C16H8N4 (P21/c): calculated and measured properties

Volume. Calculations give 9.98 Å³/atom with r²SCAN+rVV10. Experiment gives 10.64 Å³/atom (296 K, diffraction).